Calculated properties

Within EAM (force field), Cu<sub>3</sub>WTi<sub>4</sub> (#123) (-1.5% biaxial strain parallel to (100)) is found to have an energy relative to the unstrained structure of 2.581 meV atom⁻¹ and a mean in-plane stress σ<sub>∥</sub> (positive = tensile) of -1.788 GPa.
vanadium monosulfide (#62) (uniaxially strained by -0.8% along [100]) was studied in SevenNet-l3i5 (machine-learned potential), where its cell volume per atom equals 13.6 Å³/atom. In the lab, unstrained VS (Pnma) shows a volume of 14.11 Å³/atom (diffraction).
Sn<sub>8</sub>Au<sub>2</sub>Pd<sub>3</sub>Co (#6) was studied in GGA-PBEsol, where its cell volume per atom equals 20.9 Å³/atom.
Within vdW-DF-cx, Cu<sub>3</sub>Pd<sub>5</sub> (#107) (cell parameters taken from Ag<sub>5</sub>Cu<sub>3</sub>) is found to have a DOS near E<sub>F</sub> (about ±0.2 eV) of 1.147 states/eV per atom.
AlMo<sub>4</sub>Ti<sub>5</sub> (#123) was studied in MACE-MPA-0 (machine-learned potential), where its elastic stiffness c11 equals 207.6 GPa, its elastic stiffness c12 equals 99.10 GPa, its elastic stiffness c13 equals 107.4 GPa, its elastic stiffness c33 equals 157.9 GPa and its elastic stiffness c44 equals -0.39 GPa.
Within HSEsol, Ga<sub>3</sub>IrHf<sub>2</sub> (#166) is found to have a computed electronic band gap of 0.00 eV.
Within AM05, K<sub>4</sub>Cd<sub>4</sub>As<sub>2</sub>BiSb (#107) (-3.6% biaxial strain parallel to (110)) is found to have a cell volume per atom of 28.4 Å³/atom.
Within OFR2, Al<sub>4</sub>PbFe<sub>5</sub> (#123) is found to have a DOS near E<sub>F</sub> (about ±0.2 eV) of 0.939 states/eV per atom, a spin polarisation of the electronic states near the Fermi level of -69.50 % and a highest spin moment of any atom of 2.412 μ_B.
CdGeAl<sub>2</sub>O<sub>5</sub> (#156) was studied in TASK, where its electron band mass equals 1.69 mₑ.
Cu<sub>3</sub>CoSc<sub>4</sub> (#123) (-3.6% biaxial strain parallel to (001)) was studied in GGA-PBEsol (remark: doubtful), where its highest spin moment of any atom equals 0.400 μ_B and its energy relative to the unstrained structure equals 16.42 meV atom⁻¹.
SnHfS<sub>2</sub>Te<sub>2</sub> (#74) was studied in rev-vdW-DF2, where its ΔE<sub>f</sub> equals -0.76 eV atom⁻¹.
Within HSE06+D3(BJ), C<sub>6</sub>Br<sub>6</sub> (#14) (remark: doubtful: it includes the strain energy of another functional's geometry) is found to have a ΔE<sub>f</sub> of 0.07 eV atom⁻¹.
Within r²SCAN, Ba3ZnTaNbO9 (P3m1) (on the lattice of Sr3ZnTaNbO9) is found to have a computed electronic band gap of 3.53 eV.
Within HSE, Ag4AlGa3Te8 (C2) is found to have an electron band mass of 0.11 mₑ.
ZnCuPtSc (#216) was studied in PET-OMat-S (machine-learned potential) (remark: without LO-TO splitting), where its highest Γ-point phonon frequency equals 240 cm-1.
Within r²SCAN, Cr<sub>2</sub>CaO<sub>5</sub> (#11) (remark: not the ground state; doubtful: this method may have relaxed the cell to another structure than the given one) is found to have a cell volume per atom of 12.2 Å³/atom.
Hf3PtTe8 (P-3m1) was studied in r²SCAN, where its DOS near E<sub>F</sub> (about ±0.4 eV) equals 0.230 states/eV per atom.
TlSrO<sub>6</sub>I (#149) was studied in HSE06+BSE, where its E<sub>b</sub> (lowest direct exciton) equals 0.726 eV and its 589 nm refractive index with excitonic contributions included equals 2.011.
Within GGA-PBEsol, NbFe3 (Pm-3m) is found to have an elastic stiffness c12 of 203.2 GPa, an elastic stiffness c44 of 137.1 GPa, a highest spin moment of any atom of 1.035 μ_B, an isotropic Poisson ratio (VRH) of 0.332, a polycrystalline P-wave velocity of 6.221 km s⁻¹ and a polycrystalline shear wave velocity of 3.121 km s⁻¹.
Within r²SCAN, Ni<sub>2</sub>CoPtB<sub>4</sub> (#6) is found to have a DOS near E<sub>F</sub> (about ±0.2 eV) of 0.469 states/eV per atom.
Within PBEsol+DMFT, Ga<sub>4</sub>Ni<sub>5</sub>Mn (#123) (at 5 GPa) is found to have a max. long-lived d moment (PM state) of 3.556 μ_B and a maximum equal-time d-shell moment of 3.705 μ_B.
Within PBE0-1/3, InAuMg<sub>2</sub>S<sub>4</sub> (#121) (+1% biaxial strain parallel to (001)) is found to have a computed electronic band gap of 3.44 eV.
Within HSE, PbRhTiLi (#216) (cell parameters taken from LiZrRhPb) is found to have a mean distance to the closest neighbouring atom of 2.812 Å and a mean Ti-site bond distance (CN = 8) of 2.812 Å.
Bi<sub>4</sub>SeTe<sub>5</sub> (#44) was studied in DFT-LDA (remark: doubtful: it includes the strain energy of another functional's geometry), where its ΔE<sub>f</sub> equals -0.08 eV atom⁻¹.
PtZrS<sub>3</sub>Se (#6) was studied in HLE16, where its hole effective mass (harmonic mean over directions) equals 1.254 mₑ and its median optical transition energy equals 2.980 eV.
Within GGA-PBEsol, Au<sub>5</sub>Ge (#155) (remark: without LO-TO splitting) is found to have a highest Γ-point phonon frequency of 148 cm-1.
HfS3 (P21/m) (-1.5% uniaxial strain along [100]) was studied in rev-vdW-DF2, where its cell volume per atom equals 20.0 Å³/atom.
Ti3TaC2N2 (R-3m) (+0.75% biaxial strain in the (10-10) plane) was studied in GFN1-xTB (tight binding), where its cell volume per atom equals 9.2 Å³/atom.
Cd4Mg3ZnS2Te6 (Cm) was studied in GGA-PBEsol, where its electron band mass equals 0.12 mₑ.
Within r²SCAN, Pd<sub>6</sub>CuSb<sub>2</sub> (#189) is found to have a computed electronic band gap of 0.00 eV.
NdOBiS<sub>2</sub> (#129) was studied in MVS, where its highest spin moment of any atom equals 2.886 μ_B.
Within HSE, HfTiSe2Te2 (C2/m) (on the lattice of HfSnSe2Te2) is found to have a computed electronic band gap of 0.00 eV.